Calculated properties

Formula	Space group	Case	Theory	Result	lab value
wurtzite aluminium nitride	P63mc	-	PBE+D3(BJ)	Hill shear modulus 122.3 GPa; modulus of elasticity (Hill average) 305.2 GPa; elastic stiffness constant C11 385.0 GPa; elastic stiffness constant C12 136.6 GPa; elastic stiffness constant C13 104.3 GPa	shear modulus = 137 GPa (ceramic, 298 K), Young's modulus = 350 GPa (hexagonal, ceramic), C11 = 410 GPa, C12 = 148.5 GPa (single crystal, ultrasonic pulse-echo), C13 = 99 GPa (wurtzite, 298 K)
Ag3Cu2NiSn2	Pm	-	PET-OMat-S (machine-learned potential)	Hill shear modulus 23.82 GPa; modulus of elasticity (Hill average) 65.47 GPa	-
Al2CuAg	P3m1	-	MACE-MPA-0 (machine-learned potential)	Hill shear modulus 27.94 GPa; modulus of elasticity (Hill average) 75.99 GPa; elastic stiffness constant C11 123.2 GPa; elastic stiffness constant C12 71.74 GPa; elastic stiffness constant C13 66.93 GPa; elastic stiffness constant C33 160.9 GPa	-
zinc blende indium monoantimonide	-	-	DFT-LDA	Hill shear modulus 22.75 GPa; modulus of elasticity (Hill average) 58.67 GPa; elastic stiffness constant C11 66.81 GPa; elastic stiffness constant C12 36.28 GPa; elastic stiffness constant C44 29.72 GPa; ν_VRH 0.289	shear modulus = 23 GPa (isotropic average), Young's modulus = 61.9 GPa (zincblende, isotropic polycrystal average), C11 = 67.2 GPa (ZnS type, single crystal, adiabatic), C12 = 36.5 GPa (cubic), C44 = 30.2 GPa (ZnS type, single crystal, adiabatic), Poisson's ratio = 0.27 (sphalerite)
pyrite platinum diphosphide	-	-	DFT (PBE)	Hill shear modulus 117.9 GPa; modulus of elasticity (Hill average) 289.4 GPa; elastic stiffness constant C11 396.2 GPa; elastic stiffness constant C12 66.82 GPa; elastic stiffness constant C44 94.05 GPa	-
TiMoC	I-4m2	-	PET-OMat-S (machine-learned potential)	Hill shear modulus 67.84 GPa; modulus of elasticity (Hill average) 181.8 GPa; elastic stiffness constant C11 399.3 GPa; elastic stiffness constant C12 138.7 GPa; elastic stiffness constant C13 121.9 GPa; elastic stiffness constant C33 219.5 GPa	-
β-nickel monoaluminide	-	fixed IrAl cell	MACE-MPA-0 (machine-learned potential)	Hill shear modulus 37.90 GPa; modulus of elasticity (Hill average) 98.30 GPa; elastic stiffness constant C11 102.7 GPa; elastic stiffness constant C12 69.59 GPa; elastic stiffness constant C44 65.34 GPa; ν_VRH 0.297	NiAl (Pm-3m): shear modulus = 70 GPa (single crystal, aggregate average of measured single-crystal constants); unstrained NiAl (B2, Pm-3m): Young's modulus = 206 GPa, C12 = 143 GPa (single crystal, 298 K), C44 = 112 GPa (single crystal, 298 K); unstrained NiAl (CsCl type (B2), Pm-3m): Poisson's ratio = 0.31; unstrained NiAl (Pm-3m): C11 = 212 GPa
ordered Sn0.25Si0.75	Fmm2	-	DFT (PBE)	Hill shear modulus 36.20 GPa; modulus of elasticity (Hill average) 91.43 GPa	-